{"compound": "La2O2Te", "space_group": "I4/mmm", "system": "on the r2SCAN structure", "method": "G₀W₀@r2SCAN, plus r2SCAN's shift by spin-orbit coupling", "calculated band gap [eV]": 3.2}
{"compound": "α-TeO2", "space_group": "P41212", "lab value": "a = 4.81, c = 7.613 Å (paratellurite, tetragonal)", "method": "SCAN", "lattice constant a [Å]": 4.832, "lattice constant c [Å]": 7.636}
{"compound": "GdPd", "space_group": "Cmcm", "lab value": "formation enthalpy -165 kJ/mol (by direct synthesis calorimetry)", "method": "HSE06+D3", "formation energy [eV/atom]": -0.9}
{"compound": "cubic RbBH4", "space_group": "F-43m", "method": "revTPSS", "volume [Å³/atom]": 14}